Calculated properties

WC run on cubic Au (gold) [Im-3m, cubic] finished: electronic DOS in a window of about ±0.2 eV centered on the Fermi energy = 0.298 states/eV per atom, Fermi velocity averaged over the Fermi surface = 13.54 10⁵ m/s
PBEsol run on cubic As (arsenic) [Pm-3m, cubic] (remark: doubtful: the k-mesh, or the interpolation on it, may be too coarse) finished: K_0 = 87 GPa [measured: As (R-3m): bulk modulus 63.1 GPa (298 K)]
GLLB-SC run on hexagonal BiBr₃ (bismuth(III) bromide) [P6₃22, hexagonal], (0001)-plane biaxial strain: -1.5% finished: hole effective mass m_h* harmonically averaged over directions = 1.672 mₑ
PBEsol run on trigonal YSc₂N₃ [P-3m1, trigonal], (0001)-plane biaxial strain: +0.5% finished: cell parameter a = 3.272 Å, cell length c = 7.955 Å, ρ = 4.970 g/cc, mean nearest-neighbour distance = 2.293 Å, minimum first-shell distance around Y = 2.371 Å, distance from Y to its farthest first-shell neighbor = 2.371 Å
PBE run on orthorhombic Ge₂N₂O [Cmc2₁, orthorhombic] finished: calculated E_g (direct) = 2.710 eV
LDA run on In₂SeS, 2D form, +4% in-plane uniaxial strain perpendicular to the shortest lattice vector finished: CBM depth below vacuum = 4.88 eV
r2SCAN+D3(BJ) run on hexagonal B₄N₃As [P-6m2, hexagonal], at the lattice parameters of B₄N₃P finished: calculated bandgap = 0.31 eV
CHGNet 0.3.0 (machine-learned potential) run on cubic AuCa₂As [Fm-3m, cubic], (110)-plane biaxial strain: -3% finished: strain energy = 7.562 meV atom⁻¹, average in-plane normal stress (+ tensile, − compressive) = -1.732 GPa
MACE-MPA-0 (machine-learned potential) run on orthorhombic TiZrSrBaO₆ [Pmmm, orthorhombic] finished: lowest optical phonon frequency at Γ (imaginary shown as negative) = -293.6 1/cm
r²SCAN run on monoclinic CrMoSi₂ [P2₁, monoclinic], (001)-plane biaxial strain: -2.4% finished: calculated bandgap = 0.00 eV
PBEsol run on rhombohedral potassium metaniobate finished: cell parameter a = 5.657 Å, cell length c = 6.946 Å, ρ = 4.659 g/cc, mean nearest-neighbour distance = 2.072 Å [measured: KNbO3 (rhombic, Amm2): density 4.64 g/cm³]
GW (G0W0 from PBE) run on wurtzite gallium mononitride finished: calculated E_g (direct) = 2.620 eV [measured: band gap 3.4 eV (wurtzite, optical)]
EAM (force field) run on trigonal PbAl₂ [P-3m1, trigonal] finished: Voigt–Reuss–Hill shear modulus = 10.84 GPa, isotropic Young's modulus in the Voigt–Reuss–Hill (VRH) scheme = 30.64 GPa, elastic modulus C11 = 73.65 GPa, elastic modulus C12 = 48.64 GPa, elastic modulus C13 = 52.08 GPa, elastic modulus C33 = 76.78 GPa
r2SCAN+D4 run on rhombohedral AlBiO₃ [R3c, rhombohedral], (0001)-plane biaxial strain: -0.75% finished: hole effective mass m_h* harmonically averaged over directions = 1.663 mₑ, strain energy = 1.904 meV atom⁻¹, average in-plane normal stress (+ tensile, − compressive) = -3.366 GPa
rev-vdW-DF2 run on orthorhombic MoWSTe₃ [Pmc2₁, orthorhombic], (001)-plane biaxial strain: +3% finished: average in-plane normal stress (+ tensile, − compressive) = 4.608 GPa
SevenNet-l3i5 (machine-learned potential) run on monoclinic Ag₂Co₂MnMg [P2₁/m, monoclinic] finished: Voigt–Reuss–Hill shear modulus = 35.43 GPa, isotropic Young's modulus in the Voigt–Reuss–Hill (VRH) scheme = 95.42 GPa, ν_H = 0.347, isotropic aggregate V_P = 4.390 km s⁻¹, transverse acoustic velocity v_T in polycrystalline form = 2.127 km s⁻¹, Debye temperature Θ_D from the average sound velocity = 291.2 K
PBEsol run on Ga2Al2B3As7 [I-4m2], at 2.5 GPa finished: hole effective mass m_h* harmonically averaged over directions = 0.196 mₑ
LDA run on trigonal Ga₅SbN₄As₂ [P3m1, trigonal] (remark: doubtful: it includes the strain energy of another functional's geometry) finished: ΔE_f = -0.27 eV atom⁻¹
CHGNet 0.3.0+D3(BJ) (machine-learned potential) run on GaTe (gallium monotelluride), 2D form finished: lowest optical phonon frequency at Γ (imaginary shown as negative) = -32.70 1/cm
r²SCAN run on orthorhombic SiC₂O₆ [C222, orthorhombic] finished: calculated E_g (direct) = 7.383 eV
GFN1-xTB (tight binding) run on orthorhombic Mo₃ReS₈ [Imm2, orthorhombic] (remark: doubtful: it relaxed to a cell whose proportions differ from the given one's by over 8%) finished: atomic volume = 17.7 Å³/atom
MACE-MPA-0+D3(BJ) (machine-learned potential) run on trigonal Mg₂STe [P3m1, trigonal], (11-20)-plane biaxial strain: +2% finished: atomic volume = 28.0 Å³/atom
r²SCAN run on monoclinic Sn₂ZnGeO₄ [Cm, monoclinic] (remark: doubtful: it includes the strain energy of another functional's geometry) finished: ΔE_f = -1.33 eV atom⁻¹
PBE run on trigonal Zn₃CdTe₄ [P3m1, trigonal], uniaxial strain ε = +0.5% along [0001] finished: atomic volume = 31.0 Å³/atom
PBEsol run on orthorhombic ZnMg₅O₆ [Cmmm, orthorhombic], (001)-plane biaxial strain: +0.5% finished: atomic volume = 9.5 Å³/atom
LAK run on monoclinic Ni₅Co₃Si₈ [Pm, monoclinic] (remark: doubtful: it includes the strain energy of another functional's geometry) finished: ΔE_f = -0.27 eV atom⁻¹
r²SCAN run on monoclinic Pd₄HfCaP₄ [C2/m, monoclinic], uniaxial strain ε = +2% along [010] finished: calculated bandgap = 0.00 eV
PBE+D3(BJ) run on monoclinic SnVSSe₃ [Pm, monoclinic] finished: ρ = 5.546 g/cc, mean nearest-neighbour distance = 2.491 Å, cell parameter a = 5.719 Å, lattice constant b = 3.505 Å, cell length c = 6.554 Å, lattice parameter β (conventional cell) = 91.74 degrees
bond-order (force field) run on tetragonal Zn₄CdTe₅ [I-4m2, tetragonal], uniaxial strain ε = -0.5% along [001] finished: strain energy = 0.080 meV atom⁻¹, applied uniaxial stress (σ > 0 for tension) = -0.177 GPa
PBEsol run on scrutinyite-type tin(IV) oxide, uniaxial strain ε = -0.75% along [100] finished: strain energy = 0.313 meV atom⁻¹, applied uniaxial stress (σ > 0 for tension) = -1.002 GPa
PBE0 run on cubic PbTiO3 [Pm-3m], started as Pmmm finished: calculated E_g (direct) = 3.430 eV
PBE run on orthorhombic SnIn₃Cu₂Au₂ [Pmm2, orthorhombic], (010)-plane biaxial strain: +1% (remark: doubtful) finished: electronic DOS in a window of about ±0.2 eV centered on the Fermi energy = 0.314 states/eV per atom, strain energy = 0.163 meV atom⁻¹